Computed values

GFN1-xTB (tight binding) predicts that indium nitride has a volume of 17.4 Å³/atom. Experimentally, it has a volume of 15.39 Å³/atom (diffraction). PBEsol gives YCuAg in No. 63 a volume of 19.0 Å³/atom. LDA predicts that Mo$_2$GaC MAX phase ((0001)-plane biaxial strain: +1%) has a density of states within about 0.2 eV of the Fermi level of 0.557 states/eV per atom, an energy relative to the unstrained cell of 1.721 meV/atom and a mean in-plane stress, positive in tension of 2.164 GPa. MACE-MPA-0 (machine-learned potential) gives Mo$_2$TiSi$_3$ in No. 38 (uniaxial strain ∥ [010]: +1.5%) (remark: without LO-TO splitting) a highest zone-center phonon frequency of 356 cm-1. r2SCAN predicts that TaPt in No. 123 has a volume of 16.2 Å³/atom. WC predicts that B$_3$N$_2$As in No. 156 (at 6 GPa) has a density of states within about 0.2 eV of the Fermi level of 0.084 states/eV per atom. PBEsol gives Ca$_3$SbBr$_2$Cl in No. 123 a mean electron effective mass of 0.37 m_e. r2SCAN+rVV10 predicts that Zr$_2$PtS$_2$Se$_4$ in No. 156 has a volume of 23.2 Å³/atom. r2SCAN+rVV10+SOC predicts that SrCaNI in No. 164 has a formation energy of -1.47 eV/atom. PBEsol gives Nb$_3$IrPd$_2$ in No. 123 a lowest optical phonon at the zone centre (negative if imaginary) of 75.41 cm⁻¹. SevenNet-l3i5 (machine-learned potential) predicts that Mg2Zn2S3Te in R3m (+1.5% biaxial strain in the (0001) plane, other dimensions held) has a lowest optical phonon at the zone centre (negative if imaginary) of 36.98 cm⁻¹. HSE06 predicts that Hf$_4$PtCu in No. 123 has an elastic constant C33 of 173.0 GPa, an elastic constant C44 of 60.42 GPa, a Poisson's ratio (Hill average) of 0.311, a longitudinal speed of sound in a polycrystal of 3.901 km/s, a transverse speed of sound in a polycrystal of 2.043 km/s and an elastic Debye temperature of 253.8 K. CHGNet 0.3.0 (machine-learned potential) gives LiGaSeS in No. 24 ((001)-plane biaxial strain: +1.5%) a volume of 22.5 Å³/atom. r2SCAN gives NaBaAgHfSe$_4$ in No. 82 a mean electron effective mass of 1.15 m_e. PBEsol gives GaAl$_3$Sb$_3$As in No. 25 ((100)-plane biaxial strain: -1.5%) a calculated smallest direct gap of 0.433 eV. HISS predicts that Cd3ZnSe2Te2 in Amm2 has a mean electron effective mass of 0.13 m_e. r2SCAN predicts that CaMg$_5$P$_4$ in No. 164 has a hole mass (harmonic mean over directions) of 0.361 m_e. HSE06 gives Pb$_2$WO$_5$ in No. 15 a calculated band gap of 3.00 eV. Experimentally, it has a band gap of 3.4 eV (powder, UV/Vis reflectance edge). PET-OMat-S (machine-learned potential) predicts that Si$_4$CGe$_3$ in No. 115 has a lowest optical phonon at the zone centre (negative if imaginary) of 85.15 cm⁻¹. MACE-MPA-0+D3(BJ) (machine-learned potential) gives LaAsO4 in I41/amd a formation energy of -2.61 eV/atom. As measured, LaAsO4 (P21/c) has a formation enthalpy of -1556.9 kJ/mol (298 K). SOGGA predicts that ordered Ga$_{0.75}$Al$_{0.25}$Sb in No. 38 has a lowest optical phonon at the zone centre (negative if imaginary) of 37.31 cm⁻¹. PBEsol predicts that Cu$_2$ZnHfS$_4$ in No. 121 (remark: doubtful) has a mean electronic relative permittivity of 8.629 and a long-wavelength refractive index (mean over directions) of 2.937. PBEsol predicts that NaRhSSe in No. 160 (remark: doubtful: two programs disagree under PBEsol) has a lattice thermal conductivity along the c axis at 300 K of 1.522 W/(m K). PBEsol gives Na$_2$YBiTe$_4$ in No. 10 (+2% biaxial strain in (100), no Poisson relaxation) a lowest optical phonon at the zone centre (negative if imaginary) of 35.62 cm⁻¹, a mean electronic relative permittivity of 9.887 and a long-wavelength refractive index (mean over directions) of 3.144. r2SCAN predicts that Cd$_2$ZnSSe$_2$ in No. 44 has a formation energy of -0.80 eV/atom. PBEsol+SOC predicts that Ca2Cu2SiGe in P-6m2 has a density of states within about 0.2 eV of the Fermi level of 0.804 states/eV per atom. HSE06+D3 predicts that carbon disulfide in No. 64 (at 1.5 GPa) has a lowest optical phonon at the zone centre (negative if imaginary) of 40.17 cm⁻¹. PET-OMAD-S (machine-learned potential) gives rock-salt BaSe in Fm-3m a bulk modulus of 39 GPa. In the lab, it shows a bulk modulus of 43 GPa (high-pressure x-ray diffraction). PBEsol gives chalcopyrite zinc tin antimonide (remark: without LO-TO splitting) a highest zone-center phonon frequency of 201 cm-1. HSE06 gives HfTaNbIr in F-43m a density of states within about 0.2 eV of the Fermi level of 0.792 states/eV per atom and a mean Fermi velocity of 3.584 10⁵ m/s. vdW-DF2 predicts that HfMo2O8 in P-3m1 (-3.6% biaxial strain in the (0001) plane, other dimensions held) (remark: without LO-TO splitting) has a highest zone-center phonon frequency of 1008 cm-1. PBEsol predicts that ordered Sc$_{0.5}$In$_{0.5}$N in No. 115 (uniaxial strain ∥ [001]: +1.5%) has a volume of 14.8 Å³/atom.